Computed values

We ran an optimally tuned hybrid with spin-orbit coupling on Pb2Na2TeSe2 (R-3m) and found that its calculated band gap is 1.2 eV.
When Sr2CaTeO6 (P21/c) is calculated with HSE06, the calculated band gap is 5.5 eV. In the lab, it shows a band gap of 3.75 eV (monoclinic double perovskite, ceramic, UV-vis diffuse reflectance).
When CuAlS2 (Pna21) is calculated with HSE06, the calculated band gap is 3.4 eV. In experiments on CuAlS2 (I-42d), the band gap is 3.5 eV (optical absorption and thermoreflectance).
We ran HSE06 on Hg8Mg9Br18 (P-3m1) and found that its calculated band gap is 2.9 eV.
We ran HSEsol on Sn12Al23AgTe12 (P1) and found that its calculated band gap is 0.9 eV.
When Ga7TcSi8O28 (P1) is calculated with PBE0, the calculated band gap is 4.0 eV.
We ran r2SCAN+U+rVV10 on ZnMo2F12 (R-3) and found that its calculated band gap is 1.6 eV.
When AlGaFeSe4 (P222) is calculated with HSE06, the calculated band gap is 2.4 eV.
We ran HSE06 on VTi4Th2Ca2RbO16 (C2/c) and found that its calculated band gap is 1.4 eV.
We ran r2SCAN on ordered BaHf0.5Zr0.5Pd2 (P4/mmm) and found that its calculated band gap is 0.0 eV.
When Tb2C2Te (C2/c) is calculated with r2SCAN (remark: 4f levels left out), the calculated band gap is 0.0 eV.
When TlBaBiTeO6 (F-43m) is calculated with HSE06, the calculated band gap is 2.5 eV.
We ran HSE06 on MgLi2Cl4 (Imma) and found that its calculated band gap is 6.9 eV.
When VInMg2N4 (I-42m) is calculated with r2SCAN+rVV10, the calculated band gap is 1.7 eV.
When ThSi3N (P-3m1) is calculated with HSE06, the calculated band gap is 0.9 eV.
We ran r2SCAN on Ag3Y2LaF12 (P-6) and found that its calculated band gap is 3.2 eV.
We ran HSE06 on Tl2Si2O7 (C2/m) and found that its calculated band gap is 2.7 eV.
We ran PBEsol on strontium selenate (Ia-3d) and found that its calculated band gap is 3.1 eV.
When Ca2ZnO3 (Immm) is calculated with HSE06, the calculated band gap is 2.7 eV.
When NbAu3Te4 (P-43m) is calculated with HSE06 with spin-orbit coupling, the calculated band gap is 1.5 eV.
We ran HSE06 on LiSbSeS (Cc) and found that its calculated band gap is 0.2 eV.
We ran r2SCAN on BaLaAlTiO6 (Pmmm) and found that its calculated band gap is 2.7 eV.
We ran r2SCAN+rVV10 on Nb21Ti2S43 (R3) and found that its calculated band gap is 0.0 eV.
We ran HSE06 on ferric oxide (C2/m) and found that its calculated band gap is 3.3 eV. When Fe2O3 (α) is measured, the band gap is 2.2 eV (n-type).
When SnMgNaPS (P63mc) is calculated with r2SCAN+rVV10, the calculated band gap is 1.2 eV.
When bismuth telluride (P-3m1) is calculated with HSE06, the calculated band gap is 1.0 eV. Experiment gives Bi2Te3 (Sb2Te3 type) a band gap of 0.13 eV (single crystal, 290 K, indirect, nearly intrinsic crystal, optical transmission).
We ran an optimally tuned hybrid with spin-orbit coupling on AlGeTe (R-3m) and found that its calculated band gap is 1.2 eV.
When SnCd15Ge16N32 (P1) is calculated with r2SCANh, the calculated band gap is 0.9 eV.
We ran HSE06 on CrScCoO4 (Imma) and found that its calculated band gap is 3.6 eV.
We ran r2SCAN on Au2Pd3Ni7 (P-1) and found that its calculated band gap is 0.0 eV.
When tantalum diarsenide (C2/m) is calculated with r2SCAN, the calculated band gap is 0.0 eV.
We ran PBEsol on GaMgAsSe (Pmn21) and found that its calculated band gap is 1.1 eV.